We ran r2SCAN+rVV10 on C₁₄H₂₄Si₂ in C2/m (external pressure of 1 GPa) (remark: doubtful) and found that its hole eff. mass (directional harmonic avg.) is 2.320 m_0.
When Ag₂Cu₅ in R3̄m is calculated with SevenNet-l3i5 (machine-learned potential), the heat of formation is 0.09 eV per atom.
We ran HSE06+D3(BJ) on TiSe₂ in R3̄m (external pressure of 8 GPa) and found that its electronic density of states near the Fermi level (within about 0.2 eV) is 0.199 states/eV per atom and its ⟨vF⟩ is 6.002 10⁵ m/s.
When MnCoSi2 in P21 is calculated with GGA-PBEsol, the volume per atom is 10.9 Å3/atom.
We ran GGA-PBEsol on BaBi₂HfO₆ in R3 and found that its volume per atom is 16.0 Å3/atom.
When LaAgO in P4/nmm is calculated with MACE-MPA-0 (machine-learned potential) (remark: without LO-TO splitting), the ω_max(Γ) is 404 1/cm.
We ran r2SCAN+D4+SOC on Cu₂Te in Cmcm (biaxial ε∥ = -2%, (010) plane) and found that its electronic density of states near the Fermi level (within about 0.2 eV) is 0.436 states/eV per atom, its energy relative to the unstrained structure is 1.659 meV/atom and its ⟨σ∥⟩ (tension positive) is -0.586 GPa.
When Pt₄Cu₃Sn in I4/mmm is calculated with MACE-MPA-0 (machine-learned potential), the compression modulus is 175 GPa.
When Mg2Zn3Te2O3 in P1 is calculated with HSE, the lattice constant a is 5.293 angstrom, the b lattice parameter is 6.252 angstrom, the cell length c is 6.328 angstrom, the volumetric mass density is 5.217 g/cm3 and the mean nearest-neighbour distance is 2.124 angstrom.
When MnGeI4 in C2/m is calculated with r2SCAN+rVV10, the hole eff. mass (directional harmonic avg.) is 0.723 m_0, the GH is 10.39 GPa, the E_VRH is 26.25 GPa, the maximum local spin moment is 4.632 μ_B and the Poisson's ratio from the Hill-averaged bulk and shear moduli is 0.264.
We ran vdW-DF2 on Hf₂ZrNbS₈ in P3m1 (-1.6% axial strain in the [11̄00] direction) and found that its electronic density of states near the Fermi level (within about 0.4 eV) is 0.233 states/eV per atom.
We ran SevenNet-0 (machine-learned potential) on HfZrV₆N₈ in Fmmm and found that its volume per atom is 9.5 Å3/atom.
We ran r2SCAN+D3(BJ) on SO2 in Aea2 (at 0.5 GPa) and found that its volume per atom is 16.3 Å3/atom. As measured, SO2 (Aea2) at ambient pressure has a volume of 18.45 Å³/atom (143 K, diffraction).
We ran PET-OMat-S (machine-learned potential) on Pt2Ni3CoAl6 in Amm2 (remark: without LO-TO splitting) and found that its ω_max(Γ) is 366 1/cm.
We ran GGA-PBEsol on La₂TaPt₄Si₃ in P4̄m2 (at the lattice parameters of Ca₂TaPt₄Si₃) and found that its electronic density of states near the Fermi level (within about 0.2 eV) is 0.673 states/eV per atom, its GH is 44.46 GPa, its E_VRH is 123.8 GPa, its C11 is 254.3 GPa, its C12 is 127.5 GPa and its C13 is 180.4 GPa.
When InGaS₃ in P6₁ is calculated with r²SCAN, the volume per atom is 23.9 Å3/atom.
We ran HSE06+BSE on ilmenite-type CaSnO₃ and found that its reflectivity R(λ = 589 nm) is 11.43 % and its n(589 nm) is 2.022.
We ran GGA-PBEsol on Ru₂Co₂Ag in I4mm and found that its C13 is 174.9 GPa, its C33 is 309.4 GPa, its C44 is 121.2 GPa, its maximum local spin moment is 0.779 μ_B, its Poisson's ratio from the Hill-averaged bulk and shear moduli is 0.295 and its vL (polycrystal) is 5.773 km s⁻¹.
We ran HSE on Ba₂Ag₂ZnO₂Te₂ in I4/mmm and found that its volumetric mass density is 6.993 g/cm3, its mean nearest-neighbour distance is 2.615 angstrom, its lattice constant a is 4.335 angstrom, its cell length c is 21.31 angstrom and its average distance from the Te site to its 4 nearest neighbors is 2.877 angstrom.
When Hf3Zr2CrN6 in P2/m (-1% uniaxial strain along [100]) is calculated with GGA-PBEsol, the electronic density of states near the Fermi level (within about 0.4 eV) is 0.474 states/eV per atom, the maximum local spin moment is 0.000 μ_B, the energy relative to the unstrained structure is 1.030 meV/atom and the axial stress under uniaxial loading (tensile positive) is -2.106 GPa.
When VO in P4/nmm is calculated with r²SCAN, the volume per atom is 8.8 Å3/atom. In experiments on VO (Fm-3m), the volume is 8.74 Å³/atom (diffraction).
We ran r2SCAN-L on Ca₂Ag in Pnma and found that its electronic density of states near the Fermi level (within about 0.4 eV) is 0.796 states/eV per atom.
When CaRuO4 in I41/amd (-3% biaxial strain in the (001) plane, other dimensions held) is calculated with PBEsol+DMFT, the max. long-lived d moment (PM state) is 1.245 μ_B and the max. instantaneous d moment is 1.938 μ_B.
We ran BEEF-vdW on Mn₃CoGa₄ in P4/mmm and found that its net spin moment is 0.90 μB/atom.